First-principles data

Gd₃Ga₅O₁₂ (Ia-3d) | HSE06, on the structure from r²SCAN, of the electrons alone, at long wavelengths | birefringence in HSE06 0.000 | refractive index in HSE06 1.935; vs experiment: refractive index = 1.97 (at 589 nm, gemmological index)
Ti₄C₃N (R-3m) | DFT (r2SCAN) | formation energy -1.25 eV/atom
Tm2Ru (I4/mcm), (211) surface | DFT (r2SCAN) | surface energy 1.06 J/m2
RbCuO₂ (Cmcm) | r²SCAN+U+rVV10 | volume 18.9 Å³/atom; vs experiment: volume = 19.50 Å³/atom (diffraction)
CaGdAlO4 (I4mm) | DFT (r2SCAN) | formation energy -3.47 eV/atom
Tm6RuO12 (R-3), (21-31) surface | DFT (r2SCAN) | surface energy 1.02 J/m2
double perovskite Cs₂NaScCl₆ | r²SCAN+rVV10 | net magnetic moment 0.00 μB/atom
CuCrTeO₆ (Pnn2) | r²SCAN+U | largest atomic moment 2.27 μB | magnetisation 0.13 T | size of the spin polarisation at Fermi level 100 %
MgNi₄As₂ (P4₂/mnm) | DFT (PBEsol) | volume 13.2 Å³/atom
CrMnSb₂ (P-3m1) | Meep, on r²SCAN | wire-grid extinction ratio at 365 nm 27.3 dB | wire-grid transmittance at 365 nm 65 %
GaVO4 (P2/c) | hybrid DFT (HSE06) | theoretical least direct gap 2.82 eV
NaV₃O₅(PO₄)₂ (Pna2₁) | r²SCAN+U | shear modulus 23 GPa | Young's modulus 57 GPa
α′-Ag₃In | anisotropic Eliashberg theory in r²SCAN | superconducting temperature by anisotropic Eliashberg theory in r2SCAN 0.0 K
B2 GdAl | DFT (r2SCAN) | volume 24.0 Å³/atom
huntite-type DyAl₃(BO₃)₄, (01-12) surface | DFT (r2SCAN) | surface energy 1.32 J/m2
Ba₂CaWO₆ (I4/m), temperature: 300, mass of: Ba, mass: 87.6 | Boltzmann equation in r²SCAN, with Ba's mass set to 87.6 | share of the lattice thermal conductivity that is tunnelling between modes at 300 K by the Boltzmann equation in r2SCAN, with one element's mass changed 22.17 % | share of the heat-carrying phonons' scattering that is by four-phonon collisions at 300 K by the Boltzmann equation in r2SCAN, with one element's mass changed 29.3 % | free path beyond which half of the heat is carried at 300 K by the Boltzmann equation in r2SCAN, with one element's mass changed 2.3 nm | lattice thermal conductivity along a at 300 K by the Boltzmann equation in r2SCAN, with one element's mass changed 1.65 W/(m K) | lattice thermal conductivity along b at 300 K by the Boltzmann equation in r2SCAN, with one element's mass changed 1.65 W/(m K) | lattice thermal conductivity along c at 300 K by the Boltzmann equation in r2SCAN, with one element's mass changed 1.70 W/(m K)
In₆Se₇ (P2₁/m) | evGW0 from r²SCAN | least direct gap by evGW0 0.67 eV; vs experiment: smallest direct gap = 0.77 eV (300 K, microthermoreflectance)
Sc3Al5O12 (Ia-3d) | DFT (r2SCAN) | lattice thermal conductivity along a at 300 K by the Boltzmann equation in r2SCAN 5.16 W/(m K) | lattice thermal conductivity along b at 300 K by the Boltzmann equation in r2SCAN 5.16 W/(m K) | lattice thermal conductivity along c at 300 K by the Boltzmann equation in r2SCAN 5.16 W/(m K) | free path beyond which half of the heat is carried at 300 K by the Boltzmann equation in r2SCAN 37.5 nm | mean lattice thermal conductivity with one isotope of each element at 300 K by the Boltzmann equation in r2SCAN 5.53 W/(m K) | share of the heat-carrying phonons' scattering that is by four-phonon collisions at 300 K by the Boltzmann equation in r2SCAN 4.3 %
NiCr₂S₄ (C2/m) | DFT (r2SCAN) | density 4.28 g/cm³ | energy above competing phases 11 meV/atom
Cu₂InGaS₄ (I-4) | r²SCAN's bands fitted to HSE06's (with spin-orbit coupling) | band gap of the bands used, in HSE06 with spin-orbit coupling 1.67 eV
BaAl₂O(BO₃)₂ (R32) | rev-vdW-DF2 | net magnetic moment 0.00 μB/atom
In₄Se₃ (Pnnm) | DFT (r2SCAN) | electronic permittivity by r2SCAN 12.97
Pd₅Te₂ (C2/m) | DFT (r2SCAN) | least plasma energy over polarisations 3.09 eV | ratio of the second-greatest to the greatest of the three principal plasma energies 0.94 | plasmonic quality −ε1/ε2 at 800 nm 0.49 | reflectance at 800 nm 64 % | contrast of the reflectance between polarisations at 800 nm 8 points
InAsO₃ (Pnma) | DFT (r2SCAN) | volume 12.5 Å³/atom